First-principles data

crystal & symmetry & case & theory & remark & result & experimental value \\
\hline
monoclinic Cu1 Ga1 O4 Sn2 & C2/m, No. 12 & (100)-oriented surface, 5.6 Å film & DFT (r2SCAN) & - & calculated minimum vertical band gap 2.430 eV & - \\
LaHfSbO6 & P312 & - & DFT-PBEsol & - & calculated minimum vertical band gap 3.381 eV & - \\
monoclinic Br2 Cd1 I2 Pb1 & C2/m, No. 12 & 2D form, 1 layer & HSE06+D3(BJ) & - & calculated minimum vertical band gap 3.878 eV & - \\
rhombohedral germanium monophosphide & R3m, No. 160 & 2D form, 1 layer & HSE06+D3(BJ) & - & calculated minimum vertical band gap 2.953 eV & bulk GeP (C2/m): band gap = 0.9 eV \\
monoclinic ordered Cs$_{0.2}$K$_{0.8}$H & C2/m, No. 12 & (100)-oriented surface, 11.7 Å film & DFT-PBEsol & - & calculated minimum vertical band gap 2.538 eV & - \\
ZrSe2 & Pca21 & (100) surface, 10.0 Å film & HSE06@PBE & - & calculated minimum vertical band gap 1.937 eV & bulk ZrSe2 (P-3m1): smallest direct gap = 1.61 eV \\
monoclinic Mo1 Se2 Te2 W1 & C2/m, No. 12 & 2D form, 1 layer & HSE06+D3 & - & calculated minimum vertical band gap 1.861 eV & - \\
tetragonal Ag2 Ca1 S4 Sn1 & I$\bar{4}$2m, No. 121 & (100)-oriented surface, 6.1 Å film & r2SCAN+D3(BJ)-ATM & - & calculated minimum vertical band gap 2.125 eV & - \\
orthorhombic As1 Ga1 In4 P4 & Imm2, No. 44 & - & DFT-PBEsol & - & calculated minimum vertical band gap 0.424 eV & - \\
rhombohedral zirconium(II) bromide & R$\bar{3}$, No. 148 & (10$\bar{1}$1)-oriented surface, 14.5 Å film & DFT (r2SCAN) & - & calculated minimum vertical band gap 0.451 eV & - \\
monoclinic As1 Ga1 Mg1 & C2, No. 5 & - & r2SCAN+D3(BJ)-ATM+SOC & doubtful & calculated minimum vertical band gap 0.491 eV & - \\
rhombohedral Ac1 Br1 F1 I1 & R3m, No. 160 & 2D form, 3 layers & HSEsol & - & calculated minimum vertical band gap 4.308 eV; hole effective mass (harmonic mean over directions) 0.688 m_e & - \\
LaS2 & Pnma & - & hybrid DFT (HSE06) & - & calculated minimum vertical band gap 1.876 eV & - \\
hexagonal Cd1 Mg1 S3 Zn1 & P6$_3$mc, No. 186 & - & DFT (LDA) & - & calculated minimum vertical band gap 1.652 eV & - \\
hexagonal Al1 B2 N3 & P6$_3$/mcm, No. 193 & 2D form, 5 layers & r2SCAN+rVV10 & - & calculated minimum vertical band gap 3.675 eV & - \\
rhombohedral Li2 Na2 P2 Sr1 & R$\bar{3}$m, No. 166 & (11$\bar{2}$0)-oriented surface, 4.4 Å film & DFT (r2SCAN) & - & calculated minimum vertical band gap 0.841 eV & - \\